First-principles data

compound  symmetry  case  theory  remark  result  measured
Ga2AlN3  P63mc, no. 186  -  HSE06  -  theoretical band-gap energy 3.59 eV  Ga2AlN3 (alloy, P63mc): band gap 4.09 eV (film, photoluminescence peak)
ordered In0.75Ga0.25Se0.75S0.25  P3m1, no. 156  -  MACE-MPA-0+D3(BJ) (machine-learned potential)  without LO-TO splitting  highest phonon wavenumber at q = 0 (without LO–TO splitting) 281 cm⁻¹  -
Ga3Al2PAs4  R3m  -  PET-OMat-S (machine-learned potential)  -  ΔEf -0.40 eV per atom  -
ordered Ga1.5Al0.5O3  R3, no. 146  under uniaxial strain of +1.5% in the [0001] direction  PBEsol  -  atomic volume 9.5 Å3/atom  -
perovskite BaSnO3  -  +1% isotropic strain within the (111) plane  PBEsol  -  atomic volume 14.2 Å3/atom  unstrained BaSnO3 (Pm-3m): volume 13.87 Å³/atom (diffraction)
RuCoIr  I4mm, no. 107  -  PBEsol  -  ΔEf 0.07 eV per atom  -
SnPtS2Se2  -  sheet, +2% uniaxial strain in its plane, at right angles to a shortest lattice vector  rev-vdW-DF2  -  electron effective mass m* 0.50 m₀  -
NbTiO4  Cmmm, no. 65  -  PBE  -  atomic volume 11.3 Å3/atom  -
MoS2  -  ultrathin sheet  PW91  -  ionisation energy 5.99 eV  -
2H-SnS2  P-3m1  -1.2% biaxial strain in the (0001) plane  PBE+D3(BJ)+SOC  -  theoretical band-gap energy 1.34 eV  unstrained SnS2 (CdI2 type, berndtite, P-3m1): band gap 2.2 eV
ordered Hf0.5Ti0.5SnO4  P3m1, no. 156  under uniaxial strain of +0.5% in the [0001] direction  PBE  -  theoretical Eg^dir 3.696 eV  -
cubic AgNbO3  -  -  PBEsol  -  theoretical band-gap energy 1.38 eV  AgNbO3 (phase not stated): band gap 2.9 eV